CaFePtSi2 (I-4m2) | r2SCAN | lowest ω_opt(Γ) (< 0 if imaginary) 167.8 cm⁻¹
AgBa2 (I4/mcm) | r2SCAN | c-axis resistivity–mean free path product 17.70 10⁻¹⁶ Ω m²
Co2HfSi2 (I4/mmm), at 6 GPa | r2SCAN | electronic DOS in a window of about ±0.2 eV centered on the Fermi energy 0.390 states/eV per atom
MoTaS3Te (P3m1) | HSE06+D3(BJ) | electronic DOS in a window of about ±0.2 eV centered on the Fermi energy 0.192 states/eV per atom | spin polarisation in the vicinity of the Fermi level -74.33 % | highest spin moment of any atom 0.374 μ_B
Zr2HfSiO8 (I-42m) | HSE06 | theoretical direct band gap 6.206 eV
Ge4S3Te (C2/m) | LDA | formation energy from the elements -0.36 eV atom⁻¹
Pt2Rb2CsFrH4 (Amm2) | r2SCAN | theoretical energy band gap 1.64 eV
As2SSe2 (R-3m), (0001) plane strained biaxially by -2.25%, remaining dimensions unchanged | SevenNet-l3i5+D3(BJ) (machine-learned potential) | E_strain 9.986 meV/atom | average in-plane stress (tensile positive) -3.680 GPa
SnPbSSe (Cm) | LDA | bulk modulus K 39 GPa
AgNaBeSiSe4 (I-4), -2.4% uniaxial strain parallel to [110] | PBEsol+D3 | theoretical energy band gap 1.47 eV
MgSn3O4 (Amm2) | r2SCAN+rVV10 | theoretical energy band gap 1.09 eV
CaY2Te3 (P-3m1) | PBEsol | elastic constant C33 77.96 GPa | elastic constant C44 46.36 GPa | ħω_p (directional average) 3.249 eV | Drude ħω_p (ab-plane component) 3.775 eV | Drude plasma energy ħω_p along the c axis 1.784 eV | mean ρ0 × λ over crystal directions 27.06 10⁻¹⁶ Ω m²
Co4AlIn2Ge (Pmmm), +1.5% biaxial strain in the (001) plane | PBEsol | lowest ω_opt(Γ) (< 0 if imaginary) 58.53 cm⁻¹
stannite-type ZnCu2GeS4 | SevenNet-l3i5 (machine-learned potential) | formation energy from the elements -0.46 eV atom⁻¹
TiIn2MgO6 (R3) | MACE-MPA-0 (machine-learned potential) (remark: without LO-TO splitting) | highest-frequency Γ mode without LO–TO splitting 645 cm⁻¹
AlGeSe (R-3m) | PET-OMat-S+D3(BJ) (machine-learned potential) | elastic constant C44 11.60 GPa | isotropic Poisson ratio (VRH) 0.251
SnCs2P2 (Ibam) | HSE06 | volume per atom 37.8 A^3/atom
BaB2HfO6 (R-3), +2% strain along the [11-20] axis, no transverse cell relaxation | HSE06+BSE | Eb (lowest direct exciton) 0.999 eV | BSE refractive index at 589 nm 1.878
GaAg2Pd (Fmmm) | PBEsol | formation energy from the elements -0.22 eV atom⁻¹
AgNi (Pm-3m) | r2SCAN | volume per atom 13.8 A^3/atom
Rh2LaB2O (I4/mmm) | PBEsol+DMFT | largest persistent d-electron local moment in the paramagnet 0.029 μ_B | instantaneous d-shell moment (maximum over sites) 1.242 μ_B | m*/m_band 1.025
InZn5Ge (P4/mmm), fixed Au5InGe cell | HSE06 (remark: doubtful) | electronic DOS in a window of about ±0.2 eV centered on the Fermi energy 0.299 states/eV per atom
WTaSe3S (Pm) | r2SCAN+D3(BJ) | lattice parameter along the a axis 5.804 angstrom | unit-cell parameter b 3.347 angstrom | lattice parameter c 6.604 angstrom | density ρ 8.564 g/cm3 | average distance from each atom to its closest neighbor 2.489 angstrom | angle between the a and c axes of the conventional cell 106.7 deg
CaNaP (F-43m) | SCAN | volume per atom 25.7 A^3/atom
HgS (P42/mnm) | PET-OMat-S (machine-learned potential) | formation energy from the elements -0.11 eV atom⁻¹; vs observed: HgS (P3121): formation enthalpy -58.2 kJ/mol (298 K, red form)
IrAlF6 (R-3) | vdW-DF-C09 | volume per atom 10.8 A^3/atom
Ga2Ag2S3Te (C2), (010) plane strained biaxially by +1.5%, remaining dimensions unchanged | PBEsol (remark: without LO-TO splitting) | highest-frequency Γ mode without LO–TO splitting 320 cm⁻¹
VZnCaO4 (Imma) | PBEsol (remark: doubtful: the cell and its end members may not have kept one structure) | mixing enthalpy with respect to Fd-3m Ca2VO4 and Fd-3m Zn2VO4 8.597 meV/atom
LiZnInSe3 (P1) | mTASK | theoretical energy band gap 2.91 eV
VW3C2Si2 (P3m1), fixed W3TiC2Si2 cell | HSE06 | theoretical energy band gap 0.00 eV
ZnAg2SiS4 (Pc), -3% uniaxial strain parallel to [001] | HISS | theoretical energy band gap 3.59 eV; vs observed: unstrained ZnAg2SiS4 (Pc): optical gap 3.28 eV (at an unstated temperature, by diffuse reflectance spectroscopy)
SnAg2MgS4 (I-42m) | r2SCAN (remark: doubtful) | basal-plane (⊥ c) lattice thermal conductivity at T = 300 K 1.225 W/(m K) | average lattice thermal conductivity of the isotopically pure crystal at 300 K 1.092 W/(m K)